{"formula": "LaErO3", "sg": "Pnma", "measured": "volume = 15.00 Å³/atom (diffraction)", "xc": "r2SCAN meta-GGA", "volume [Å³/atom]": 14.9}
{"formula": "BeAl₂C₂", "sg": "P-4m2, tetragonal", "xc": "r2SCAN meta-GGA", "volume [Å³/atom]": 10.3}
{"formula": "MgBe₃(CO₃)₄", "sg": "C2, monoclinic", "xc": "r²SCAN+rVV10", "volume [Å³/atom]": 10.9}
{"formula": "ThGa₂Si₂", "sg": "P6₃/mmc, hexagonal", "xc": "r2SCAN meta-GGA", "volume [Å³/atom]": 22.3}
{"formula": "Tl2Ag2TiTe4", "sg": "P42/mcm", "xc": "r2SCAN meta-GGA", "volume [Å³/atom]": 32.8}
{"formula": "Na₂InTi(PO₄)₃", "sg": "Cc, monoclinic", "xc": "r²SCAN+rVV10", "volume [Å³/atom]": 12.6}
{"formula": "Al₃IrTe₆", "sg": "P-31c, trigonal", "xc": "r²SCAN+rVV10", "volume [Å³/atom]": 37.6}
{"formula": "Sr2Pt2Al", "sg": "C2/c", "xc": "r2SCAN meta-GGA", "volume [Å³/atom]": 23.8}
{"formula": "2H-niobium(IV) telluride", "sg": "P6₃/mmc, hexagonal", "measured": "NbTe2 (C2/m): volume = 26.20 Å³/atom (diffraction)", "xc": "r²SCAN+rVV10", "volume [Å³/atom]": 27.4}
{"formula": "Ag₂₄RuSb₇O₃₂", "sg": "C2, monoclinic", "xc": "r2SCAN meta-GGA", "volume [Å³/atom]": 13.9}
{"formula": "Ba₂₄LaO₂₅", "sg": "I4/m, tetragonal", "xc": "r2SCAN meta-GGA", "volume [Å³/atom]": 21.1}
{"formula": "SnGeClF₃", "sg": "P2₁3, cubic", "xc": "r²SCAN+rVV10", "volume [Å³/atom]": 18.6}